Calculated properties

[r²SCAN-L] Pt3Au2Cu4 (C2/m), neutral Cu-on-Pt antisite (next to 3 Au, 6 Cu and 3 Pt), 36-atom cell, from the pure elements (remark: doubtful: it includes the strain energy of another functional's geometry): defect formation enthalpy ΔH_f = -0.18 eV
[DFT (LDA)] trinickel silicide (100) surface (I4/mmm), 8.7 Å thick layer: electronic density of states near the Fermi level (within about 0.2 eV) = 1.066 states/eV per atom
[HSE12s] Hf2Pd3Ag (P4mm), neutral C interstitial, 24-atom cell: electronic density of states near the Fermi level (within about 0.4 eV) = 0.259 states/eV per atom
[DFT-HSE06] Co4PdPt5Ni2 (P1): total magnetic moment per atom = 1.04 Bohr magnetons per atom
[DFT-PBEsol] Ga5AlP2As4 (Cm): directionally averaged hole effective mass (harmonic mean) = 0.154 m_e
[DFT-r2SCAN] V6IrRh3 (Amm2): mass per unit volume = 9.868 g/cc, mean nearest-neighbor separation = 2.525 angstrom, length of lattice vector a = 4.159 angstrom, b = 4.167 angstrom, c = 15.66 angstrom, mean separation ⟨d⟩ between rhodium and its 4 closest neighbors = 2.520 angstrom
[DFT-PBEsol] In3Se2S2 (R3m), neutral point defect v(In) (site 2 of 4), simulation box of 28 atoms: electronic density of states near the Fermi level (within about 0.4 eV) = 0.155 states/eV per atom
[MACE-MPA-0 (machine-learned potential)] BaLa3Mg10Si6 (I4mm): G_VRH = 33.18 GPa, isotropic Young's modulus in the Voigt–Reuss–Hill (VRH) scheme = 81.89 GPa, highest Γ-point phonon frequency of the simulation cell = 331.5 1/cm, excess enthalpy over a mechanical mixture of P4mm La2Mg5Si3 and P4mm Ba2Mg5Si3 = 20.78 meV atom⁻¹, Poisson's ratio (Hill) = 0.234, aggregate compressional wave velocity V_P = 5.293 km/s
[rev-vdW-DF2] ZrPdSn (010) surface (Pnma), 9.0 Å thick layer: calculated VBM–CBM gap = 0.00 eV
[MVS] ScRhCoIn (110) surface (F-43m), 6.6 Å thick layer (remark: doubtful): electronic density of states near the Fermi level (within about 0.2 eV) = 0.592 states/eV per atom
[DFT-r2SCAN] TiV2Sn (P4_2/mmc): electronic density of states near the Fermi level (within about 0.4 eV) = 1.343 states/eV per atom
[DFT-PBEsol] Pt2Ag3 (P4_2/m): C33 = 213.7 GPa, C44 = 74.29 GPa, Poisson's ratio (Hill) = 0.359, aggregate compressional wave velocity V_P = 4.008 km/s, polycrystalline shear wave velocity = 1.877 km/s, Θ_D (elastic) = 250.2 K
[WC] Bi2SSe2, sheet (remark: doubtful): E_vac − E_VBM = 6.23 eV
[DFT-HSE06] trigonal potassium hexahydridosilicate: mean atomic volume = 12.6 Å³ per atom
[DFT-HSE06] TiAu2Al (Fm-3m), point defect Cu(Au), 1 out of 16: substitution energy = 0.32 eV
[DFT-HSE06] Hf6CuTe2, (10-10) thin film, ≈13-Å-thick layer with the outermost Hf substituted by Zr, indices in the ordered crystal's lattice basis: spin polarization near the Fermi level = 25.64 %, highest spin moment of any atom = 0.654 μ_B
[r²SCAN+SOC] ordered Hf0.5Zr0.5Zn2 (100) surface (Immm), 8.5 Å thick layer: surface energy γ = 1.87 J/m2
[r²SCAN+D3(BJ)] scandium orthoniobate (100) surface (C2/m), 12.3 Å thick layer: surface energy γ = 1.24 J/m2
[DFT-PBEsol] InAl4N5 (Imm2), neutral Al vacancy (site 1 of 2), 50-atom cell: net spin magnetic moment per cell = 3 μ_B, highest spin moment of any atom = 0.477 μ_B
[DFT-r2SCAN] Zr3Ir2NiZnAl2 (010) surface (Amm2), 18.3 Å thick layer: mean nearest-neighbor separation = 2.601 angstrom, z_max − z_min of the slab's atomic positions = 16.80 angstrom, minimum distance between any two atoms = 2.436 angstrom
[PBEsol+SOC] thortveitite (scandium pyrosilicate), point defect Ni(Sc), 1 out of 6: net spin magnetic moment per cell = 1.013 μ_B, highest spin moment of any atom = 0.845 μ_B, max. abs. orbital moment on a single atom = 0.064 μ_B
[DFT-HSE06] Ca5MnP4 (Cm) (remark: not the ground state): calculated largest spacing between adjacent energy levels near the Fermi level = 1.516 eV, calculated energy gap between occupied and unoccupied states = 1.516 eV, highest spin moment of any atom = 4.386 μ_B
[DFT-r2SCAN] cadmium diarsenide (I4_122): length of lattice vector a = 8.054 angstrom, c = 4.705 angstrom [observed: a = 7.954, c = 4.678 Å]
[DFT-HSE06] In3Ga4P5As2 (Cm), neutral P-on-In antisite (site 3 of 3), 42-atom cell (remark: doubtful): calculated largest spacing between adjacent energy levels near the Fermi level = 0.555 eV